Simulation summary

crystal & symmetry & case & functional & result & observed \\
\hline
Ag2Al2STeSe2 & C2, monoclinic & - & PET-OMAD-S (machine-learned potential) & bulk modulus B$_0$ 57 GPa & - \\
AgSn2Te3 & Immm & +1% uniaxial strain along [010] & LDA & lowest optical phonon frequency at Γ (imaginary shown as negative) 38.30 cm-1 & - \\
germanium dioxide & Fddd, #70 & - & r2SCAN & bulk modulus B$_0$ 200 GPa & GeO2 (amorphous): bulk modulus = 23 GPa \\
CaMg2Sb2 & P-3m1 & - & HSE06 & calculated E$_{gap}$ 1.4 eV & - \\
RbAg2YCl6 & R-3 & on the lattice of KAg2YCl6 & PBEsol & low-frequency dielectric constant 7 & - \\
Cu2PtIn & I4/mmm & - & LDA & formation energy -0.2 eV atom⁻¹ & - \\
Sc2GeO4 & R-3m & - & SOGGA11 & density of electronic states g(E) within roughly 0.2 eV on either side of the Fermi level 0.308 states/eV per atom & - \\
zinc-blende CdSe & F-43m & +1.5% uniaxial strain along [110] & PBEsol & E$_{strained}$ − E$_{unstrained}$ 0.855 meV/atom; axial stress under uniaxial loading (tensile positive) 0.651 GPa & - \\
Nb$_2$GeSn & R-3m, #166 & in the Pb$_2$GeSn lattice & TM & density of electronic states g(E) within roughly 0.2 eV on either side of the Fermi level 1.166 states/eV per atom & - \\
MnP-type zirconium monotelluride & - & - & HISS & calculated E$_{gap}$ 0.0 eV & - \\
ε-tantalum nitride & P-62m, #189 & +0.8% (0001) biaxial strain & HSE06 & atomic volume 11 Å³/atom & unstrained TaN (P-62m): volume = 11.34 Å³/atom (diffraction) \\
PbClI & Pnma, #62 & - & rVV10 & calculated minimum direct energy gap 2.668 eV & - \\
K$_2$Li$_2$Cd$_2$Se$_3$S & C2, #5 & - & r2SCAN & lowest optical phonon frequency at Γ (imaginary shown as negative) 48.99 cm-1; average ε$_∞$ 4.520; isotropically averaged refractive index n(λ → ∞) 2.126 & - \\
Ge$_2$Sn$_4$SiC & Amm2, #38 & - & PET-MAD-S 1.6 (machine-learned potential) & atomic volume 25 Å³/atom & - \\
Ba$_2$LaBiO$_6$ & C2/m, #12 & - & PBEsol & lowest optical phonon frequency at Γ (imaginary shown as negative) 58.82 cm-1; average ε$_∞$ 4.965; isotropically averaged refractive index n(λ → ∞) 2.228 & - \\
BaCaAuP & F-43m, #216 & - & mTASK & effective mass of electrons 0.20 m₀ & - \\